NaAs4O6Br [C2/m] by r2SCAN+rVV10 → volume 16.9 Å³/atom; vs experiment: NaAs4O6Br (Pnma): volume 16.65 Å³/atom (diffraction)
NaF3 [C2/m] by DFT-r2SCAN → volume 13.5 Å³/atom
Ba8LaFe [P-3m1] by DFT-r2SCAN → volume 59.0 Å³/atom
Li2Co2(SO4)3 [C2] by r2SCAN+U → volume 13.1 Å³/atom